compound; symmetry; functional; G-modulus [GPa]; modulus of elasticity in tension [GPa]; ν; mass density [g/cm^3]; K [GPa]; A^U; expt.
trigonal BiScMoO6; #163; DFT-r2SCAN; 65.1; 169; 0.30; 6.24; 132; 0.61; -
tetragonal Ag5Zn; #123; DFT-r2SCAN; 28.9; 79.5; 0.37; 10; 105; 2.0; -
cubic Ca4Ir6O19; #197; DFT-r2SCAN; 34.8; 93.0; 0.33; 7.19; 93.2; 1.7; -
La12Si5Bi; Immm; DFT-r2SCAN; 21.1; 54.9; 0.30; 6.06; 45.6; 0.05; -
Si3PH9; P21/c; r2SCAN+rVV10; 4.3; 10.7; 0.24; 1.17; 6.7; 1.0; -
hexagonal Ti6RhSb2; #189; DFT-r2SCAN; 66.4; 171; 0.29; 6.54; 132; 0.17; -
orthorhombic Ba4PtGa3; #25; DFT-r2SCAN; 9.9; 26.7; 0.34; 5.88; 27.9; 0.86; -
tetragonal GaHfSe; #129; DFT-r2SCAN; 54.4; 141; 0.30; 9.60; 114; 3.0; -
Sr5Sn3; I4/mcm; DFT-r2SCAN; 20.7; 50.2; 0.21; 4.33; 28.4; 0.37; -
orthorhombic Sr4Pt3Ga; #25; DFT-r2SCAN; 21.2; 55.3; 0.30; 7.52; 46.4; 0.12; -
zinc-blende manganese(II) telluride; -; r2SCAN+rVV10; 11.5; 31.7; 0.37; 4.91; 42.2; 0.64; "MnTe (F-43m): Young's modulus = 34 GPa (film, nanoindentation on the), bulk modulus = 37 GPa (film, from Brillouin-scattering elastic constants); MnTe (hexagonal, P63/mmc): density = 6 g/cm³ (298 K)"
Ba5Sr5In2; C2/m; DFT-r2SCAN; 6.4; 16.6; 0.29; 3.67; 12.8; 0.81; -
hexagonal LaNiZn4; #187; DFT-r2SCAN; 41.6; 109; 0.30; 7.50; 92.1; 0.17; -
tetragonal HfZr5In4; #123; DFT-r2SCAN; 52.2; 133; 0.28; 8.16; 100; 1.2; -
monoclinic C12H8N4NiO2; #14; r2SCAN+rVV10; 14.8; 38.1; 0.28; 1.81; 16.3; 10; -
WRu5; P-62m; DFT-r2SCAN; 197; 494; 0.25; 13.7; 336; 0.04; -
tetragonal LaRh2Ge2; #139; DFT-r2SCAN; 69.2; 175; 0.27; 8.71; 123; 0.47; -
triclinic CuP15; #2; r2SCAN+rVV10; 24.8; 58.2; 0.17; 2.79; 19.3; 3.8; -
monoclinic BaAg2ZrF8; #10; DFT-r2SCAN; 13.8; 37.3; 0.35; 5.10; 34.2; 1.9; -
cubic CaV2Al20; #227; DFT-r2SCAN; 66.3; 162; 0.22; 3.01; 96.6; 0.05; -
tetragonal Ca3AgZn2; #123; DFT-r2SCAN; 20.0; 50.9; 0.28; 4.04; 37.8; 0.67; -
Sc3Mg4Al; Immm; DFT-r2SCAN; 32.9; 81.9; 0.24; 2.45; 53.0; 3.0; -
monoclinic Co3AsO8; #12; r2SCAN+U; 81.7; 202; 0.24; 5.10; 126; 0.55; -
hexagonal Zr5Pb3Si; #193; DFT-r2SCAN; 71.4; 176; 0.23; 9.26; 109; 0.01; -